First-principles data

BaZnO<sub>2</sub> (barium zincate) in Pna2<sub>1</sub> by DFT (PBEsol) -> volume 16.7 Å³ per atom; vs measured: BaZnO2 (P3121): volume 16.84 Å³/atom (diffraction)
Ti-Pt compound TiPt<sub>8</sub> in I4/mmm by HSE12s -> density of states within about 0.4 eV of the Fermi energy 0.663 states/eV per atom